Simulation summary

- α-Li3N, geometry optimized with r2SCAN: HSE06 calculated band gap 2.0 eV [expt.: band gap = 2.2 eV (300 K)]
- chalcopyrite AgInS2 (#122): r2SCAN E_f -0.6 eV atom⁻¹
- D03 Fe3Ga (Fm-3m): BLYP magnetic moment 1.6 μB per atom
- wurtzite CdS (#186): r2SCAN-L a 4.175 angstrom, unit-cell edge length c 6.774 angstrom [expt.: a = 4.16, c = 6.756 Å (wurtzite)]
- LiH (Fm-3m): PBE low-frequency dielectric constant 15 [expt.: static permittivity = 12.9 (298 K, lithium-7 isotope)]
- Nd4InSbS9 (P43212): r2SCANh E_f -1.8 eV atom⁻¹
- Er (P63/mmc): r2SCAN (remark: 4f moments left out) magnetic moment 0.6 μB per atom [expt.: saturation moment per atom = 9.1 μB (low-temperature saturation magnetization)]
- 2H-WSe2, using the r2SCAN-rVV10 relaxed structure: PBE0 calculated band gap 2.1 eV [expt.: band gap = 1.2 eV (2H, bulk, indirect)]
- Ta4AlC3 MAX phase: vdW-DF2 volume per atom 13 Å³ per atom [expt.: volume = 12.64 Å³/atom (293 K, diffraction)]
- B2 ScPt: revPBE+D3 a 3.241 angstrom [expt.: a = 3.268 Å (CsCl type)]
- CsGdHgSe3 (Cmcm): vdW-DF-cx spin magnetic moment of Gd 6.88 μB
- Ba2B10O17 (#2): PBE0 (remark: it relaxed far from the starting structure) calculated min. direct gap 8.30 eV
- hexagonal Pr2O3: PBEsol volume per atom 16 Å³ per atom [expt.: Pr2O3 (P321): volume = 15.40 Å³/atom (diffraction)]
- Cr2O3 (#167): r2SCAN+U, at 300 K with vibrations volume per atom 10 Å³ per atom [expt.: volume = 9.64 Å³/atom (diffraction)]
- zabuyelite (Li2CO3): r2SCAN0 volume per atom 9 Å³ per atom [expt.: volume = 9.74 Å³/atom (diffraction)]
- ScF3 (Pm-3m): PBEsol E_f -4.0 eV atom⁻¹ [expt.: formation enthalpy = -1629.2 kJ/mol, or -4.2214 eV/atom (298 K)]
- LuFe2O4 (#166): rev-vdW-DF2 E_f -2.1 eV atom⁻¹
- Na2SO3 (P-3): HSEsol volume per atom 13 Å³ per atom [expt.: volume = 13.10 Å³/atom (diffraction)]
- Ti4Ni2O (Fd-3m): LDA volume per atom 12 Å³ per atom [expt.: volume = 12.98 Å³/atom (diffraction)]
- MgTe2O5 (#60): HSE06+D3 calculated min. direct gap 3.32 eV
- Pt (#225): r2SCAN+D3 longitudinal wave velocity vl 4.09 km s⁻¹, transverse sound velocity 1.61 km s⁻¹, Debye temp. 219 K [expt.: longitudinal speed of sound = 4080 m/s, or 4.08 km/s (fcc, 293 K), transverse speed of sound = 1.67 km/s (298 K), Debye temperature = 240 K (fcc)]
- Hf5Sn3 (P63/mcm): optB88-vdW volume per atom 22 Å³ per atom [expt.: volume = 21.79 Å³/atom (diffraction)]
- CsDyZnTe3 (#63): B3LYP volume per atom 40 Å³ per atom [expt.: volume = 35.46 Å³/atom (153 K, diffraction)]
- β-SrCN2 (#166), geometry optimized with r2SCAN: G₀W₀@PBE calculated band gap 5.3 eV
- zinc-blende BeTe: r2SCANh (remark: of the electrons alone, at long wavelengths) n 2.58, optical anisotropy Δn 0.000 [expt.: refractive index = 2.65 (at 589 nm)]
- Pd2Si (P-62m): optB88-vdW longitudinal wave velocity vl 5.04 km s⁻¹, transverse sound velocity 2.21 km s⁻¹, Debye temp. 296 K [expt.: Debye temperature = 337 K (calorimetric, low-temperature specific heat)]
- NaCl-type SrSe, using the r2SCAN-rVV10 relaxed structure: PBE0 calculated min. direct gap 4.40 eV [expt.: smallest direct gap = 4.47 eV (NaCl type, single crystal, 2 K, direct gap at X point)]
- Cr2GaC (#194): revPBE+D3 E_f -0.2 eV atom⁻¹
- cubic perovskite KMnF3 (Pm-3m): B3LYP (remark: in its own antiferromagnetic order) magnetic moment 0.0 μB per atom
- alpha-Mn3O4: r2SCAN+D4 (remark: with HSE06's ε∞) maximum phonon frequency at Γ with the non-analytical term correction 710 cm⁻¹
- zircon-type LuPO4 (#141): vdW-DF3-opt2 E_f -3.2 eV atom⁻¹ [expt.: formation enthalpy = -3.378 eV/atom (powder, 298.15 K, oxide-melt solution calorimetry)]
- Cs2CdGe3S8 (#19): LAK calculated band gap 2.9 eV [expt.: band gap = 3.38 eV (orthorhombic)]